cubic Ba3NP in #221 by PBEsol (remark: without LO-TO splitting) -> highest optical phonon frequency at Γ 131 cm^-1
cubic CuCo5O8 in #216 by PBE -> net spin moment 0.27 μ_B/atom
SrCaPCl in Pmmm, on the lattice of SrCaPBr by PBEsol -> softest optical mode frequency at q = 0 (negative if unstable) 73.77 cm^-1
galena (PbS) in Fm-3m, -1.5% biaxial strain in the (001) plane by optB86b-vdW -> softest optical mode frequency at q = 0 (negative if unstable) 66.54 cm^-1
Sr2CuTeO6 in I4/m, +2.4% biaxial strain in the (001) plane by PBE+D3 -> net spin moment 0.10 μ_B/atom
orthorhombic SnWO5 in #26 by WC -> electron band mass 1.20 m_0
orthorhombic copper gallium oxide in #36, under 7.5 GPa pressure by PBEsol (remark: doubtful) -> DOS within ~0.2 eV of EF 0.081 states/eV per atom
TaWMo2Se8 in Pmm2, +3% biaxial strain in the (010) plane by PBE+D3(BJ) -> lattice parameter a 3.417 Å, b 12.49 Å, lattice parameter c 5.926 Å, calculated density 7.802 g cm⁻³, nearest-neighbor distance averaged over all atoms 2.560 Å, minimum first-shell coordination distance d_min of W 2.555 Å
trigonal Rb2PdC2 in #164, (0001) in-plane biaxial strain of +1.5% by PET-MAD-S 1.6+D3(BJ) (machine-learned potential) -> cell volume per atom 26.3 Å³/atom [lab value: unstrained Rb2PdC2 (P-3m1): volume 26.30 Å³/atom (diffraction)]
rhombohedral antimony trisulfide in #166, (0001) in-plane biaxial strain of -1% by PBE+D3(BJ) -> strain energy Es 1.635 meV atom⁻¹, average in-plane normal stress (+ tensile, − compressive) -1.118 GPa
In2PAs in R3m by PBE -> calculated density 4.977 g cm⁻³, nearest-neighbor distance averaged over all atoms 2.607 Å, lattice parameter a 4.292 Å, lattice parameter c 21.05 Å, mean In-site bond distance (CN = 4) 2.630 Å
monoclinic Ga6P2AsSb3 in #6, -2.4% biaxial strain in (001), no Poisson relaxation by PBEsol -> nearest-neighbor distance averaged over all atoms 2.427 Å, minimum first-shell coordination distance d_min of P 2.349 Å, maximum first-shell P–neighbour separation r_max 2.406 Å
cubic calcium metasilicate in #221, constrained to the PbSiO3 lattice by PBE -> calculated electronic band gap 1.84 eV
Mg2Mn2SeTe3 in P3m1 by PBE (remark: not the ground state) -> calculated density 5.267 g cm⁻³, nearest-neighbor distance averaged over all atoms 2.877 Å, lattice parameter a 4.105 Å, lattice parameter c 13.40 Å, d_avg (Mg site to first-shell neighbours) 2.976 Å
cubic titanium arsenide in #216 by LDA -> DOS within ~0.2 eV of EF 1.005 states/eV per atom, ⟨vF⟩ 2.836 10⁵ m/s, total energy with respect to the P63/mmc structure 791.0 meV atom⁻¹
hexagonal diamond silicon in #194, uniaxially strained by +2.4% along [0001] by LDA (remark: without LO-TO splitting) -> highest optical phonon frequency at Γ 504 cm^-1 [lab value: unstrained Si (4-layer polytype, P63/mmc): highest zone-centre phonon 516 cm⁻¹ (powder, Raman at room temperature)]
orthorhombic Mn7NiCr4O16 in #21 by PBE+U -> lattice parameter a 8.513 Å, b 8.933 Å, lattice parameter c 8.356 Å
tetragonal InGa2Sb2As in #119 by PET-OMAD-S (machine-learned potential) -> compression modulus 49 GPa
rhombohedral BiSb3S6 in #160 by PBE+D3(BJ) -> cell volume per atom 24.0 Å³/atom
Pd in Fm-3m by PBEsol -> cell volume per atom 14.6 Å³/atom [lab value: volume 14.75 Å³/atom (diffraction)]
cubic ordered AlAs0.25Sb0.75 in #215 by PBE+D3(BJ) -> cell volume per atom 27.5 Å³/atom
trigonal copper(I) iodide in #156, (0001) in-plane biaxial strain of -2% by PBE+D3 -> reciprocal of the direction-averaged inverse hole effective mass 0.668 m_0 [lab value: unstrained CuI (γ, F-43m): hole mass 1.4 m_e]
trigonal Nb3Mn8Si in #156 by PBE -> calculated lowest unoccupied minus highest occupied band energy on the Brillouin-zone sampling grid (can exceed the band gap, 0 if smaller than 0.1 eV) 0.00 eV
hexagonal Ta3Co3GeSi2 in #174 by LDA -> cell volume per atom 13.0 Å³/atom
AuSbO2 in R-3m by PBE (remark: doubtful) -> DOS within ~0.2 eV of EF 0.060 states/eV per atom
Hg5Se2Te3 in Cm by r2SCAN -> enthalpy of formation -0.21 eV per atom
cubic silver tantalate, -3% biaxial strain in (001), no Poisson relaxation by CHGNet 0.3.0 (machine-learned potential) -> strain energy Es 38.85 meV atom⁻¹, average in-plane normal stress (+ tensile, − compressive) -17.70 GPa
Pb3S2Se in I4/mmm, +0.5% biaxial strain in the (001) plane by PBEsol -> lattice parameter a 4.246 Å, lattice parameter c 17.89 Å, calculated density 7.874 g cm⁻³, nearest-neighbor distance averaged over all atoms 2.946 Å, minimum first-shell coordination distance d_min of Se 3.003 Å, maximum first-shell Se–neighbour separation r_max 3.039 Å
trigonal InGaBSb3 in #156 by SCAN -> DOS within ~0.2 eV of EF 0.109 states/eV per atom
CuAu-ordered GaSb0.5As0.5, +2.25% biaxial strain in (100), no Poisson relaxation by r2SCAN -> nearest-neighbor distance averaged over all atoms 2.562 Å, minimum first-shell coordination distance d_min of As 2.526 Å, maximum first-shell As–neighbour separation r_max 2.549 Å
rhombohedral ordered Al0.5In0.5GaS3 in #146 by PBEsol -> cell volume per atom 18.8 Å³/atom
monoclinic ordered KTa0.5Nb0.5O3 in #6, (001) in-plane biaxial strain of -1.5% by PBEsol -> calculated electronic band gap 1.63 eV [lab value: unstrained KTa0.5Nb0.5O3 (alloy): band gap 3.6 eV]